Calculated properties

Calculations on the (110) facet of TiCo (Pm-3m) (thickness t = 4.2 Å) with PET-OMat-S (machine-learned potential) yield a surface energy of 1.71 J/m².

With DFT (PBEsol), we obtain for a neutral Mo-on-Ti antisite in TiMo3N4 (P63/mmc) (32-atom cell) a mean outward shift of the defect site's first shell of neighbours of 0.015 Å and a largest shift of a host atom of 0.023 Å.

With DFT (PBE), we obtain for a neutral Se-on-Ru antisite (Se_Ru) in RuSeTe (Pmn21) (calculated in a cell of 24 atoms) a calculated gap between filled and empty levels of 0.060 eV.

Calculations on a sheet of WMoO6 (Pmc21) (2 layers) with HSE06@PBE yield a calculated band gap of 2.23 eV.

With DFT (r2SCAN), we obtain for Rb2Al2As2O7 (Imm2) an energy of formation of -2.35 eV per atom.

Calculations on NbPO5 (P4/nmm) with MACE-MPA-0 (machine-learned potential) yield a volume of 12.8 Å³ per atom. Experiment gives NbPO5 (P4/n) a volume of 11.97 Å³/atom (diffraction).

With DFT (r2SCAN), we obtain for F at the O position (F_O) in rutile HfO2 (dopant: F, 12.5%) a calculated widest gap near the Fermi level of 4.069 eV and a calculated gap between filled and empty levels of 0.000 eV. Experimentally, undoped HfO2 (monoclinic, P21/c) has a band gap of 6.0 eV (approximate).

With PET-OMAD-S (machine-learned potential), we obtain for IrCu (P-6m2) an energy of formation of 0.10 eV per atom.

With DFT (PBEsol), we obtain for N at the Ge position (N_Ge) in ordered Ge0.125Si0.875 (Pm) (sublattice concentration 1/4) a lattice constant a of 6.253 Å, a lattice constant b of 3.782 Å, a lattice constant c of 6.560 Å, a mean distance from the doped site to its 4 nearest neighbours of 1.971 Å and a change in volume per atom of -4.613 %.

With PET-MAD-S 1.6+D3(BJ) (machine-learned potential), we obtain for a neutral vacant Sb site (Vac_Sb) (next to 1 Al and 3 Ga) in ordered Ga0.5Al0.5Sb (R3m) (28-site supercell, all Δμ = 0 relative to the elemental phases) a defect formation energy of 3.66 eV.

Calculations on the (10-10) facet of LiMg2 (P-3m1) (thickness t = 5.5 Å) with DFT (PBE) yield a work function of 2.99 eV.

Calculations on the (100) facet of TaMo (Cmmm) (thickness t = 8.0 Å) with DFT (PBE) yield a work function of 3.90 eV.

Calculations on the (110) facet of ScTaFeCo (P4mm) (thickness t = 4.3 Å) with SevenNet-l3i5 (machine-learned potential) yield a surface energy of 1.39 J/m².

Calculations on HfZr2TiO8 (I-42m) with DFT (PBEsol) yield a static permittivity of 38.4.

Calculations on a neutral Cu interstitial in ThOS (P4/nmm) (24-atom cell, from the pure elements) with DFT-LDA (remark: doubtful: it includes the strain energy of another functional's geometry) yield a defect formation energy of 1.35 eV.

Calculations on HfMn3Fe3SiGe5 (P2) with DFT (PBEsol) yield a density of 8.824 g/cm³, a mean distance to the nearest neighbour of 2.475 Å, a lattice constant a of 4.941 Å, a lattice constant b of 7.959 Å, a lattice constant c of 4.960 Å and a β of the conventional cell of 119.5 °.